Pt$_3$Hf$_2$ (space group I4/mmm, No. 139) by DFT (r2SCAN) -> magnetic moment per atom 0.0 μB per atom
lead hexafluorozirconate (space group C2/m, No. 12), (021) surface by DFT (r2SCAN) -> surface energy per unit area 0.4 J/m²
NiBaTeO$_6$ (space group P312, No. 149) by r2SCANh -> atomic volume 14 Å3/atom
In$_3$AsSe$_3$ (space group Pmm2, No. 25) by DFT (r2SCAN) -> shear elastic modulus 15 GPa, Young's modulus (Y) 38 GPa
β-AlCaNaF$_6$ by a hybrid's calculation of manganese's light (HSE06 ΔSCF on r2SCAN+U's structure, scaled to measurement) -> luminescence energy of divalent manganese 2.447 eV
Mo$_2$CuTmO$_8$ (space group P2/c, No. 13), (011) surface by DFT (r2SCAN) -> surface energy per unit area 0.5 J/m²
Mo6GaGe (space group Pm-3), (111) surface by DFT (r2SCAN) -> vacuum work function 4.1 eV
In2Zr3Te6 (space group C2/m) by r2SCAN+rVV10 -> atomic volume 31 Å3/atom
B82-AlZr$_2$ by DFT (r2SCAN) -> root mean square Fermi velocity 3.83 10⁵ m/s, ω$_p$ (E ∥ a) 3.47 eV, ω$_p$ (E ∥ b) 3.47 eV, plasma energy along the c direction 4.68 eV
Pd$_6$LiAs (space group P4/mmm, No. 123) by DFT (r2SCAN) -> atomic volume 15 Å3/atom
MnGeBr$_4$ (space group C2/m, No. 12) by r2SCAN+U+rVV10 -> energy barrier for interlayer sliding 1.03 meV/Å², interlayer sliding barrier (at the harder gap if there are two) 1.03 meV/Å²
Au$_5$MgCa (space group I$\bar{4}$m2, No. 119) by DFT (r2SCAN) -> bulk modulus B$_0$ 102 GPa
Zr2Fe3Ir (space group R-3m) by DFT (r2SCAN) -> atomic volume 16 Å3/atom
MgCu$_2$SiSe$_4$ (space group I$\bar{4}$, No. 82), non-spin-polarized by hybrid DFT (HSE06) -> calculated smallest valence-to-conduction band separation at the same k-point 2.20 eV, volumetric mass density 4.61 g/cm3; vs observed: MgCu2SiSe4 (phase not stated): density = 4.676 g/cm³ (single crystal, orthorhombic, calculated from X-ray cell)
MgSr$_2$TeO$_6$ (space group C2/m, No. 12) by a search for surface states (r2SCAN) (remark: may differ on a face or cut of like energy) -> calculated extent of unoccupied surface states into the band gap 0.32 eV, calculated extension of filled surface states into the gap from the valence band edge 0.13 eV, calculated combined extension of occupied and unoccupied surface states into the gap 0.45 eV
Mn$_2$YB$_6$ (space group Immm, No. 71), (121) surface, non-spin-polarized by DFT (r2SCAN) -> surface energy per unit area 2.1 J/m²
La3Ag8Al3 (space group C2/m) by DFT (r2SCAN) -> bulk modulus B$_0$ 78 GPa
YCaF$_5$ (space group C2/c, No. 15) by DFT (r2SCAN) -> magnetic moment per atom 0.0 μB per atom
α-Ga2O3 (space group R-3c) by r2SCAN+rVV10 -> atomic volume 10 Å3/atom; vs observed: Ga2O3 (C2/m): volume = 10.44 Å³/atom (273 K, diffraction)
W$_3$NbNa$_2$K$_2$O$_{12}$ (space group Pmm2, No. 25), (111) surface by DFT (r2SCAN) -> surface energy per unit area 1.2 J/m²
Al$_3$PdNb$_2$ (space group P6$_3$/mmc, No. 194), (0001) surface, slab: large by RPBE -> E$_{ads}$(S) from RPBE -2.75 eV
cation-ordered wurtzite WZn$_3$N$_4$ by HSEsol -> E$_{form}$ -0.4 eV per atom
BeMgTe$_2$ (space group I$\bar{4}$2d, No. 122) by HSE06+D3 -> magnetic moment per atom 0.0 μB per atom
Zn$_3$Rh$_2$Ba (space group Cmcm, No. 63) by r2SCAN+rVV10, from the elastic constants -> v$_L$ (polycrystal) 3.97 km/s, polycrystalline transverse sound velocity 1.80 km/s, Θ$_D$ (elastic) 224 K
Bi$_4$SiTe$_7$ (space group P$\bar{3}$m1, No. 164) by hybrid DFT (HSE06) -> calculated smallest valence-to-conduction band separation at the same k-point 0.97 eV, calculated band gap in the presence of spin-orbit coupling 0.00 eV
Pt$_3$Ru (space group P4/mmm, No. 123) by DFT (r2SCAN) -> shear elastic modulus 109 GPa, Young's modulus (Y) 291 GPa
Zr$_{16}$LiAs$_{15}$ (space group Im$\bar{3}$m, No. 229) by DFT (r2SCAN) -> volumetric mass density 6.63 g/cm3, ΔE vs. competing phases 112 meV atom⁻¹, energy of cohesion 5.41 eV per atom, electronic DOS g(E$_F$) 0.43 per eV per atom
Sc$_6$O (space group P$\bar{3}$1m, No. 162), (11$\bar{2}$0) surface by r2SCAN+rVV10 -> vacuum work function 3.5 eV
Zn16Si16Sb31P (space group C2), (111) surface by DFT (r2SCAN) (remark: may be polar) -> surface energy per unit area 0.7 J/m²
Sn$_2$AgSc (space group P4/mmm, No. 123) by DFT (r2SCAN) -> E$_{form}$ -0.3 eV per atom
AlInZnTe$_4$ (space group I$\bar{4}$, No. 82), (100) surface by r2SCAN+rVV10 -> surface energy per unit area 0.5 J/m²
hatchite (PbAgTlAs$_2$S$_5$), lithium substituting for arsenic ($\mathrm{Li_{As}}$) by r2SCAN+rVV10, against HSE06's band edges -> acceptor level above the VBM 0.91 eV